First-principles data

KLa<sub>3</sub>Ga<sub>4</sub> [#59] by r²SCAN+rVV10 → volume 31.2 Å³ per atom
Cu<sub>17</sub>O<sub>18</sub> [#2] by r²SCAN+U+rVV10 → volume 10.4 Å³ per atom
SrNbO<sub>3</sub> [#2] by r2SCAN → volume 14.3 Å³ per atom [measured: SrNbO3 (Pnma): volume = 13.07 Å³/atom (diffraction)]
Hf<sub>8</sub>Ge<sub>15</sub>RuO<sub>48</sub> [#1] by r2SCAN → volume 14.0 Å³ per atom
quaternary Heusler MnCoRhSn [F-43m] by r2SCAN → volume 14.4 Å³ per atom
BaCu<sub>2</sub>SiTe<sub>2</sub>Se<sub>2</sub> [#152] by r²SCAN+rVV10 → volume 26.7 Å³ per atom
Ga<sub>3</sub>O(NO<sub>2</sub>)<sub>3</sub>(NO<sub>3</sub>)<sub>4</sub> [#146] by r2SCAN → volume 14.6 Å³ per atom
SrP3 [C2/m] by r2SCAN → volume 22.3 Å³ per atom
In<sub>3</sub>GaO<sub>6</sub> [#62] by r2SCAN → volume 12.4 Å³ per atom
chalcopyrite LiInTe<sub>2</sub> by r²SCAN+rVV10 → volume 32.8 Å³ per atom
CdBeS<sub>2</sub> [#29] by r²SCAN+rVV10 → volume 18.9 Å³ per atom
Nb<sub>3</sub>Ir<sub>2</sub>SnO [#227] by r2SCAN → volume 15.4 Å³ per atom
Cs<sub>4</sub>LiAg<sub>3</sub>Te<sub>2</sub>S<sub>2</sub> [#3] by HSE06+D3 → volume 29.1 Å³ per atom
RbGaSe<sub>2</sub> [#15] by r²SCAN+rVV10 → volume 30.9 Å³ per atom
BaSc<sub>8</sub>As<sub>4</sub>Se<sub>6</sub> [#11] by r2SCAN → volume 23.6 Å³ per atom
K6FeW2O12 [C2/m] by r²SCANh → volume 17.6 Å³ per atom